compound	symmetry	method	ΔEf [eV/atom]	expt.
Na3InAl2F12	C2	r²SCAN	-3.33	-
SbB4As3O16	#82	r2SCAN+rVV10	-1.84	-
NaRhH3	#221	PBEsol	-0.31	-
FrB3O5	#76	r²SCAN	-2.55	-
VMoN2	P63/mmc	r²SCAN	-0.91	-
PrP	Fm-3m	r2SCAN+rVV10	-1.77	-
rock salt manganese telluride	-	r2SCAN+rVV10	-0.51	MnTe (P63/mmc): formation enthalpy = -111.3 kJ/mol, or -0.5768 eV/atom (powder, 298 K, calorimetry)
PbPdF4	#140	r²SCAN	-2.00	-